Simulation summary

(100)-oriented Lu2O6S7Th2Zn6 surface (Amm2); DFT (r2SCAN); surface energy σ: 0.8 J m⁻²
scandium aluminate perovskite; hybrid DFT (HSE06); computed direct gap Eg^dir: 6.78 eV; mass per unit volume: 4.30 g/cm^3; energy relative to the most stable decomposition products: 26 meV atom⁻¹; vs measured: density 4.28 g/cm³ (perovskite)
Li18BeZn5P3 (P31m); DFT (PBEsol); net magnetic moment μ: 0.0 Bohr magnetons per atom
CsAuTlIn3 (P4/mmm); r²SCAN+rVV10; net magnetic moment μ: 0.0 Bohr magnetons per atom
In2Si2O7 (C2/m); hybrid DFT (HSE06); computed bandgap: 4.8 eV
Ca3MnNiO6 (R-3c); r²SCAN+U; volume: 11 Å³ per atom
(100)-oriented As6Hg7MoOP6 surface (P1); r²SCAN+rVV10 (remark: may be polar); surface energy σ: 0.4 J m⁻²
Li9Mg8Ni2 (Cmmm); DFT (r2SCAN); mass per unit volume: 1.81 g/cm^3; energy relative to the most stable decomposition products: 46 meV atom⁻¹; atomization energy per atom: 1.98 eV atom⁻¹; total DOS at the Fermi energy: 0.44 per eV per atom
LiRh3O6 (Pnma); DFT (r2SCAN); mass per unit volume: 6.40 g/cm^3; energy relative to the most stable decomposition products: 19 meV atom⁻¹; atomization energy per atom: 4.63 eV atom⁻¹; total DOS at the Fermi energy: 0.19 per eV per atom
B2Pd3 (Ia-3); DFT (r2SCAN); net magnetic moment μ: 0.0 Bohr magnetons per atom
(010)-oriented GaNbSi surface (Fdd2); DFT (r2SCAN) (remark: on (010), next to Nb); activation barrier Ea for H2(ads) dissociation calculated with the r2SCAN functional: 0.25 eV; DFT-r2SCAN transition-state energy for bond cleavage in H2: -0.21 eV
Ba2CdAs2 (Cmc21); DFT (r2SCAN); shear modulus G: 22 GPa; Young's modulus E: 56 GPa
TiTe2 (titanium ditelluride) (P-3c1), (0001) face; r²SCAN+rVV10; E_vac − EF: 5.0 eV; vs measured: TiTe2 (1T-CdI2 type, P-3m1): work function 5.5 eV ((001) face, very-low-energy electron diffraction)
BrCl2In (C2/c); r²SCAN+rVV10; volume: 28 Å³ per atom
C6Hf6Sn4Ta3 (P6_3/mmc); DFT (r2SCAN); net magnetic moment μ: 0.0 Bohr magnetons per atom
(111)-oriented C4RhY3 surface (C2/m); r²SCAN+rVV10; E_vac − EF: 3.2 eV
SnSe2 (tin(IV) selenide) (Pnma); r²SCAN+rVV10; mass per unit volume: 5.85 g/cm^3; energy relative to the most stable decomposition products: 81 meV atom⁻¹; atomization energy per atom: 3.32 eV atom⁻¹; vs measured: SnSe2 (P-3m1): cohesive energy 3.03 eV per atom (heats of formation); SnSe2 (trigonal, P-3m1): density 6.01 g/cm³
In8MoSb16Sn3Zn4 (P-4m2); r²SCAN+rVV10; mass per unit volume: 5.72 g/cm^3; energy relative to the most stable decomposition products: 75 meV atom⁻¹; atomization energy per atom: 2.84 eV atom⁻¹
CsTe3W3 (P6_3/m); r²SCAN+rVV10; mass per unit volume: 8.63 g/cm^3; energy relative to the most stable decomposition products: -17 meV atom⁻¹; atomization energy per atom: 5.19 eV atom⁻¹
(103)-oriented Al3Cu surface (P4/mmm); DFT (r2SCAN); E_vac − EF: 4.2 eV
NiRh3O8 (Fmmm); r²SCAN+U (remark: the magnetic order is undecided); net magnetic moment μ: 0.2 Bohr magnetons per atom
Cu3Mn4NaO12 (Im-3), V_O^0 defect; DFT (r2SCAN); change in net magnetic moment per vacancy: -2 μB
(0001)-oriented Ge3La3Y2 surface (P6_3/mcm); DFT (r2SCAN); surface energy σ: 0.9 J m⁻²
ordered Ba0.5Sr0.5Bi3 (Cm); r²SCAN+rVV10; net magnetic moment μ: 0.0 Bohr magnetons per atom
Al2SnS4 (I4); DFT (r2SCAN); B0: 27 GPa
Na2MgB4C4 (P2/c); hybrid DFT (HSE06); computed direct gap Eg^dir: 2.00 eV
(104)-oriented Co2HfSi2 surface (I4/mmm), no spin; DFT (r2SCAN); surface energy σ: 2.3 J m⁻²
(10-17)-oriented Fe3NiZr2 surface (R-3m); DFT (r2SCAN); surface energy σ: 2.4 J m⁻²
Cs2O3Pa (Cmcm); r²SCAN+rVV10; mass per unit volume: 6.23 g/cm^3; energy relative to the most stable decomposition products: 151 meV atom⁻¹; atomization energy per atom: 5.47 eV atom⁻¹
(010)-oriented CoO4RhTl surface (Pmmn); DFT (r2SCAN); Ead of O using r²SCAN: 3.61 eV
(101)-oriented GaHg2NaSe4 surface (I-4); DFT (r2SCAN) (remark: may be polar); surface energy σ: 0.2 J m⁻²
Co6Cu3LiO12 (P-31m); DFT (r2SCAN); energy relative to the most stable decomposition products: 62 meV atom⁻¹; total DOS at the Fermi energy: 0.41 per eV per atom